Compound; Space group; System; Functional; Result; measured
BaNiO3; P63mc; -; GGA-PBEsol; "lattice constant a 5.607 Å; lattice constant c 4.790 Å; density 6.213 g/cm³; mean distance to the nearest neighbour 2.058 Å; shortest distance from Ni to its first shell of neighbours 1.869 Å; longest distance from Ni to its first shell of neighbours 1.872 Å"; a = 5.631, c = 4.808 Å (diffraction)
Ba3GeS4; P4/mmm; -; HSE; "lattice constant a 4.414 Å; lattice constant c 12.36 Å; density 4.226 g/cm³; mean distance to the nearest neighbour 2.951 Å"; -
PbSnO3; Fd-3m; at 4 GPa; r²SCAN; "lattice constant a 10.53 Å; density 8.520 g/cm³; mean distance to the nearest neighbour 2.152 Å; shortest distance from O to its first shell of neighbours 2.046 Å; longest distance from O to its first shell of neighbours 2.046 Å; change in volume -2.692 %"; "PbSnO3 (phase not stated) at ambient pressure: density = 8.1 g/cm³; PbSnO3 (Fd-3m) at ambient pressure: a = 10.719 Å (diffraction)"
O6PbSnTi2; Fm-3m; 2 GPa; HSE; "lattice constant a 7.802 Å; density 7.240 g/cm³; mean distance to the nearest neighbour 2.112 Å; shortest distance from O to its first shell of neighbours 1.950 Å; longest distance from O to its first shell of neighbours 1.950 Å; change in volume -1.000 %"; -
FeCoSi; Pnma; at 2.5 GPa; GGA-PBEsol; "lattice constant a 4.804 Å; lattice constant b 3.663 Å; lattice constant c 6.966 Å; density 7.741 g/cm³; mean distance to the nearest neighbour 2.278 Å; shortest distance from Si to its first shell of neighbours 2.265 Å"; FeCoSi (Pnma): a = 4.942, b = 3.776, c = 7.172 Å (powder, Guinier X-ray diffraction, on the paper's own axes)
BaLaNiO6Ru; I-4; -; r²SCAN; "lattice constant a 5.581 Å; lattice constant c 8.030 Å; density 7.063 g/cm³; mean distance to the nearest neighbour 2.098 Å"; -
CSe2; Cmce; 0.5 GPa; HSE06+D3; "lattice constant a 6.702 Å; lattice constant b 5.799 Å; lattice constant c 9.239 Å; density 3.144 g/cm³; mean distance to the nearest neighbour 1.687 Å; shortest distance from C to another atom 1.687 Å"; -
Ge2Ir; C2/m; -; r²SCAN; "lattice constant a 8.586 Å; lattice constant b 3.575 Å; lattice constant c 7.449 Å; density 11.36 g/cm³; mean distance to the nearest neighbour 2.493 Å; β of the conventional cell 120.4 °"; -
GaIr3La2Si4; P-4m2; 3 GPa; r²SCAN; "lattice constant a 4.207 Å; lattice constant c 9.978 Å; density 9.745 g/cm³; mean distance to the nearest neighbour 2.582 Å; shortest distance from La to its first shell of neighbours 3.187 Å; longest distance from La to its first shell of neighbours 3.296 Å"; -
GaMg4Pt2Sn; P-6m2; under uniaxial strain of +1% in the [1-100] direction; r²SCAN; "lattice constant a 4.517 Å; lattice constant c 8.528 Å; density 7.507 g/cm³; mean distance to the nearest neighbour 2.677 Å; shortest distance from Pt to its first shell of neighbours 2.590 Å; longest distance from Pt to its first shell of neighbours 3.052 Å"; -
CrSe4Te2W2; P3m1; 6 GPa; r2SCAN+rVV10; "lattice constant a 3.284 Å; lattice constant c 19.51 Å; density 9.025 g/cm³; mean distance to the nearest neighbour 2.536 Å; shortest distance from W to its first shell of neighbours 2.520 Å; longest distance from W to its first shell of neighbours 2.522 Å"; -
Ag2In2MgSr; P-3m1; biaxially strained by +1% in the (0001) plane; r²SCAN; "lattice constant a 4.805 Å; lattice constant c 7.573 Å; density 6.112 g/cm³; mean distance to the nearest neighbour 2.960 Å; shortest distance from In to its first shell of neighbours 2.786 Å; longest distance from In to its first shell of neighbours 3.536 Å"; -
CsTiSe2; C2/c; -3% biaxial strain in the (100) plane; HSE; "lattice constant a 8.103 Å; lattice constant b 12.64 Å; lattice constant c 5.903 Å; density 3.990 g/cm³; mean distance to the nearest neighbour 2.769 Å; shortest distance from Cs to its first shell of neighbours 3.743 Å"; -
CeNiCd; P-62m; -; r²SCAN; "lattice constant a 7.383 Å; lattice constant c 3.879 Å; density 8.468 g/cm³; mean distance to the nearest neighbour 2.793 Å"; -
Sn3Si2; R3m; +0.8% uniaxial strain along [11-20]; r²SCAN; "lattice constant a 4.329 Å; lattice constant c 52.96 Å; density 4.752 g/cm³; mean distance to the nearest neighbour 2.575 Å; shortest distance from Sn to its first shell of neighbours 2.591 Å; longest distance from Sn to its first shell of neighbours 2.846 Å"; -
GaInS3; P61; biaxially strained by -1% in the (0001) plane; HSE; "lattice constant a 6.723 Å; lattice constant c 18.20 Å; density 3.925 g/cm³; mean distance to the nearest neighbour 2.307 Å; shortest distance from In to its first shell of neighbours 2.482 Å; longest distance from In to its first shell of neighbours 2.701 Å"; unstrained GaInS3 (hexagonal, P65): a = 6.6, c = 17.9 Å (single crystal, 100 K, single-crystal X-ray diffraction)
BInIr2; Cmcm; under uniaxial strain of +1% in the [010] direction; r²SCAN; "lattice constant a 2.912 Å; lattice constant b 13.24 Å; lattice constant c 5.762 Å; density 15.25 g/cm³; mean distance to the nearest neighbour 2.368 Å; shortest distance from In to its first shell of neighbours 2.883 Å"; -
FeRhNi4; Amm2; -1% biaxial strain in the (001) plane; GGA-PBEsol; "lattice constant a 4.032 Å; lattice constant b 7.471 Å; lattice constant c 4.396 Å; density 9.869 g/cm³; mean distance to the nearest neighbour 2.463 Å; shortest distance from Fe to its first shell of neighbours 2.453 Å"; -
TaW2B4; Immm; -; r²SCAN; "lattice constant a 3.093 Å; lattice constant b 3.205 Å; lattice constant c 13.88 Å; density 14.28 g/cm³; mean distance to the nearest neighbour 2.047 Å; shortest distance from B to its first shell of neighbours 1.824 Å"; -
TiP-type AsHf; -; -; r²SCAN; "lattice constant a 3.787 Å; lattice constant c 12.67 Å; density 10.69 g/cm³; mean distance to the nearest neighbour 2.672 Å; shortest distance from As to its first shell of neighbours 2.642 Å; longest distance from As to its first shell of neighbours 2.760 Å"; a = 3.765, c = 12.68 Å (TiAs type, 298 K)
As4Ca2In2Sr; P-1; C2/m-ordered; GGA-PBEsol; "lattice constant a 4.254 Å; lattice constant b 7.422 Å; lattice constant c 8.692 Å; density 4.541 g/cm³; mean distance to the nearest neighbour 2.732 Å"; -
GaMnNd2O6; P21/c; -; PBE+U; "lattice constant a 5.455 Å; lattice constant b 5.842 Å; lattice constant c 9.414 Å; β of the conventional cell 125.0 °"; -
Ag8Ni; I4/mmm; -; GGA-PBEsol; "lattice constant a 8.502 Å; lattice constant c 3.969 Å; density 10.67 g/cm³; mean distance to the nearest neighbour 2.778 Å"; -
MgPb3S3Se; R3m; biaxially strained by +4.5% in the (0001) plane; r²SCAN; "lattice constant a 4.289 Å; lattice constant c 39.38 Å; density 6.519 g/cm³; mean distance to the nearest neighbour 2.937 Å; shortest distance from S to its first shell of neighbours 2.798 Å; longest distance from S to its first shell of neighbours 3.030 Å"; -
MnPd4CuGa2; P4/mmm; at 1.5 GPa; GGA-PBEsol; "lattice constant a 4.412 Å; lattice constant c 5.643 Å; density 10.33 g/cm³; mean distance to the nearest neighbour 2.618 Å; shortest distance from Mn to its first shell of neighbours 2.620 Å; longest distance from Mn to its first shell of neighbours 3.120 Å"; -
C6Cl2N4S2; P21/c; 4 GPa; HSE06+D3; "lattice constant a 3.529 Å; lattice constant b 7.244 Å; lattice constant c 14.94 Å; density 2.345 g/cm³; mean distance to the nearest neighbour 1.431 Å; shortest distance from S to its first shell of neighbours 1.577 Å"; C6Cl2N4S2 (P21/c): a = 3.842, b = 7.434 Å (single crystal, 293 K, single-crystal X-ray diffraction, on the paper's own axes)
AlCo2Cu2GaRu2; P4mm; -; GGA-PBEsol; "lattice constant a 2.920 Å; lattice constant c 11.34 Å; density 9.338 g/cm³; mean distance to the nearest neighbour 2.478 Å"; -
Ta2WSnS8; Cm; at 1 GPa; r2SCAN+D3(BJ); "lattice constant a 24.67 Å; lattice constant b 3.349 Å; lattice constant c 5.825 Å; density 6.539 g/cm³; mean distance to the nearest neighbour 2.452 Å; shortest distance from Ta to its first shell of neighbours 2.439 Å"; -
Mo2PtSe8Ti; P2/m; 2 GPa; r2SCAN+rVV10; "lattice constant a 6.145 Å; lattice constant b 3.469 Å; lattice constant c 11.58 Å; density 7.174 g/cm³; mean distance to the nearest neighbour 2.528 Å; mean distance from the Mo site to its 6 nearest neighbours 2.543 Å"; -
Pt2Pd8MgInGe2; I4/mmm; +1.2% biaxial strain in the (001) plane; r²SCAN; "lattice constant a 5.725 Å; lattice constant c 13.78 Å; density 11.22 g/cm³; mean distance to the nearest neighbour 2.594 Å; shortest distance from In to its first shell of neighbours 2.835 Å; longest distance from In to its first shell of neighbours 2.863 Å"; -
Zr3NiLiCuAl3; P-62c; at 3 GPa; r²SCAN; "lattice constant a 6.488 Å; lattice constant c 7.974 Å; density 5.527 g/cm³; mean distance to the nearest neighbour 2.552 Å; shortest distance from Cu to its first shell of neighbours 2.503 Å; longest distance from Cu to its first shell of neighbours 2.804 Å"; -
GaS3Sb3Te3; Pm; under uniaxial strain of -1% in the [010] direction; r2SCAN+D3(BJ); "lattice constant a 6.984 Å; lattice constant b 3.898 Å; lattice constant c 10.34 Å; density 5.541 g/cm³; mean distance to the nearest neighbour 2.683 Å; shortest distance from Te to its first shell of neighbours 2.674 Å"; -